We ran DFT (PBEsol) on orthorhombic potassium tetrathioantimonate and found that its cell volume per atom is 28.5 Å³/atom. In experiments on K3SbS4 (Cmc21), the volume is 29.12 Å³/atom (diffraction).
We ran optB88-vdW on NaCl-type indium(II) telluride (remark: the same as its TO mode, since it is a metal in this method) and found that its ωLO(q → 0) is 80.4 1/cm.
We ran r2SCAN meta-GGA on wurtzite beryllium monoxide (P63mc, #186) (remark: the highest of several in any direction) and found that its ωLO(q → 0) is 1112 1/cm. Measurements on it find a zone-centre LO phonon of 1097 cm⁻¹ (wurtzite (bromellite), E1).
When KSbSe2 (P-1) is calculated with vdW-DF-cx, the ΔHf is -0.69 eV/atom.
We ran vdW-DF2 on FeGe(OH)6 (P1) and found that its cell volume per atom is 8.3 Å³/atom.
We ran r2SCAN with spin-orbit coupling, by independent particles and with the shift to HSE06's gap, where absorption reaches 1 per μm on ceria (ceric oxide) (Fm-3m, #225) (on the r2SCAN structure) (remark: by direct transitions alone, 0.15 eV above the indirect gap) and found that its computed optical gap E_opt is 3.60 eV. In the lab, it shows a band gap of 3.2 eV (cubic).
When sulvanite (Cu3S4V) is calculated with PBEsol, harmonic, on the crystal relaxed again in that, the highest zone-center phonon frequency with LO-TO splitting is 457 1/cm.
When mcconnellite (copper(I) chromite) is calculated with DFT (PBE), the elastic stiffness coefficient c33 is 442 GPa, the elastic stiffness coefficient c44 is 32.8 GPa and the elastic stiffness coefficient c66 is 60.8 GPa. In experiments on it, the C33 is 470 GPa (experimental value quoted from Aktas et al.).
When tetragonal perovskite barium metatitanate (on the r2SCAN structure) is calculated with r2SCAN with independent particles and HSE06's gap, where absorption reaches 1 per μm (remark: by direct transitions alone, 0.46 eV above the indirect gap), the computed optical gap E_opt is 3.77 eV. When it is measured, the band gap is 3.2 eV.
When rhombohedral K2Mg(CO3)2 (dipotassium magnesium dicarbonate) (R-3m, #166) is calculated with SCAN, the orientation-averaged shear modulus G is 20.3 GPa, the E (polycrystalline average) is 55.4 GPa, the isotropic transverse contraction ratio is 0.366, the elastic stiffness coefficient c11 is 191 GPa, the elastic stiffness coefficient c12 is 56.1 GPa and the elastic stiffness coefficient c13 is 35.5 GPa.
We ran r2SCAN+D4 on orthorhombic samarium orthochromite (remark: 4f levels left out) and found that its computed VBM–CBM gap is 2.50 eV.
When YbTe (Fm-3m) is calculated with B3LYP, the orientation-averaged shear modulus G is 25.1 GPa, the E (polycrystalline average) is 60.9 GPa, the isotropic transverse contraction ratio is 0.214, the elastic stiffness coefficient c11 is 80.8 GPa, the elastic stiffness coefficient c12 is 12.8 GPa and the elastic stiffness coefficient c13 is 12.8 GPa.
We ran r2SCAN+D3 on CsCl-type CsBr (Pm-3m) and found that its longitudinal wave velocity vl is 2.61 km s⁻¹, its vT is 1.51 km s⁻¹ and its T_Debye is 147 K. In the lab, it shows a longitudinal speed of sound of 2.478 km/s (CsCl type, single crystal, 298 K, Hill average of single-crystal constants, ultrasonic pulse), a transverse speed of sound of 1.413 km/s (CsCl type, single crystal, 286 K, Hill average of single-crystal constants, ultrasonic pulse) and a Debye temperature of 149 K (from elastic constants, ultrasonic elastic constants at low temperature).
We ran PBE+D3 on alpha-hexaboron monoxide and found that its elastic stiffness coefficient c33 is 471 GPa, its elastic stiffness coefficient c44 is 181 GPa and its elastic stiffness coefficient c66 is 234 GPa.
When Mo5Ge3 (P63/mcm) is calculated with DFT (PBE), the ΔHf is -0.01 eV/atom.
We ran HSE06 hybrid DFT on olivine dicobalt silicate and found that its local spin moment on Co is 2.64 Bohr magnetons. Measurements on it find an ordered moment of 3.37 μB (olivine, single crystal, for Co, 2.5 K, Co2 site (x,1/4,z), total moment, single-crystal neutron diffraction).
When perovskite terbium scandate is calculated with HSEsol (remark: 4f levels left out), the computed VBM–CBM gap is 6.37 eV. As measured, TbScO3 (Pnma) has an optical gap of 5.61 eV (extrapolated as a direct edge, at an unstated temperature, by spectroscopic ellipsometry, on a film).
We ran r2SCAN+U on FeSb2O4 (P42/mbc) (remark: in its own antiferromagnetic order) and found that its magnetic moment per atom is 0.00 μB per atom.
We ran B3LYP on orthorhombic CaZn2 (Imma, #74) and found that its ΔHf is -0.37 eV/atom. When it is measured, the formation enthalpy is -22.5 kcal/mol (298 K).
We ran revPBE+D3 on C15 Cr2Nb (Fd-3m, #227) and found that its unit cell dimension a is 6.846 Å. Experimentally, it has a = 6.99 Å (MgCu2 type).
We ran HSE06 hybrid DFT on orthorhombic Cs2CuNbSe4 (Fddd, #70) and found that its unit cell dimension a is 5.825 Å, its lattice parameter b is 14.881 Å and its c-axis lattice parameter is 25.955 Å. When it is measured, a = 5.804, b = 14.486, c = 25.418 Å (293 K, diffraction, on the paper's own axes).
We ran rVV10 on h-holmium manganite (remark: 4f moments left out) and found that its local spin moment on Mn is 3.03 Bohr magnetons. In the lab, it shows an ordered moment of 3.5 μB (hexagonal YMnO3 type, for Mn, neutron diffraction).
When YbIn3 (Pm-3m) is calculated with r2SCAN+D4, the ΔHf is -0.50 eV/atom.
We ran PBE+D3 on α-strontium monoaluminate and found that its cell volume per atom is 13.8 Å³/atom. Experiment gives SrAl2O4 (P21) a volume of 13.71 Å³/atom (diffraction).